DFT results

r²SCAN gives a (100)-oriented CuPtTa surface in Pnma a work function of 4.92 eV.
r²SCAN gives a (101)-oriented Ge2Mn surface in I4/mcm a work function of 4.42 eV.
r²SCAN gives a (112)-oriented Fe4Si2TiZn surface in P4/mmm a work function of 4.57 eV.
r2SCAN+rVV10 gives a (111)-oriented AsAuBi2Th4 surface in P4/mmm a work function of 3.65 eV.
r2SCAN+rVV10 gives a (001)-oriented La2Th3 surface in I4/mmm a work function of 3.00 eV.
r²SCAN predicts that a (0001)-oriented Co5Ni surface in P-3m1 has a work function of 4.40 eV.
r²SCAN gives a (103)-oriented Si4W3 surface in I4/mmm a work function of 4.98 eV.
r²SCAN gives a (01-15)-oriented Fe3Y surface in R-3m a work function of 3.37 eV.
r²SCAN predicts that a (0001)-oriented OZr3 surface in P6_3/mmc has a work function of 4.00 eV.
PBEsol predicts that the (221) surface of Ti2VGa in Cmcm has a work function of 4.32 eV.
r2SCAN+rVV10 gives the (210) surface of NiTe2 in Pnnm (no spin) a work function of 4.84 eV. As measured, NiTe2 (P-3m1) has a work function of 4.5 eV (single crystal, (0001) face, 300 K, low-energy cutoff in two-photon photoemission).
PBEsol gives a (100)-oriented GeNi9 surface in P4/m a work function of 4.83 eV.
r2SCAN+rVV10 gives a (100)-oriented GeHgKNa surface in P2_1/m a work function of 1.94 eV.
r²SCAN predicts that the (0001) surface of WC-type MoN in P-6m2 has a work function of 5.80 eV. When MoN (phase not stated) is measured, the work function is 5.33 eV (capacitor top electrode material).
r²SCAN gives a (109)-oriented H10Mg2Y7 surface in I4/mmm a work function of 3.30 eV.
r²SCAN predicts that a (011)-oriented LiN4Ta3 surface in Pnnm has a work function of 3.73 eV.
r²SCAN predicts that a (101)-oriented AuGa3PtZn surface in P4/nmm has a work function of 4.44 eV.
PBEsol gives the (141) surface of Li2FeN2 in Ibam a work function of 3.46 eV.
r²SCAN gives a (101)-oriented PrZn3 surface in Pnma a work function of 3.48 eV.
r²SCAN gives a (110)-oriented Be4FeNb surface in F-43m a work function of 4.48 eV.
r²SCAN predicts that a (210)-oriented Co2Rh surface in Fd-3m has a work function of 4.43 eV.
r²SCAN gives the (110) surface of MnIrBe2 in Fm-3m a work function of 4.82 eV.
r²SCAN predicts that a (311)-oriented CuMn2 surface in Fddd has a work function of 4.24 eV.
r²SCAN predicts that a (111)-oriented CoPd5Si2 surface in P-1 has a work function of 4.59 eV.